Simulation summary

| Formula | Space group | System | measured | Theory | Result |
|---|---|---|---|---|---|
| KBa$_{2}$TlI$_{6}$ | #146 | Cs replacing Ba (site 1 of 2), 1 out of 8 | - | GGA-PBEsol | substitution energy E$_{sub}$ 2.78 eV |
| chalcopyrite CuInS$_{2}$ | - | - | band gap = 1.55 eV (chalcopyrite, single crystal, optical absorption) | HISS | calculated largest spacing between adjacent energy levels near the Fermi level 1.940 eV; calculated ε(lowest unoccupied) − ε(highest occupied) 1.940 eV |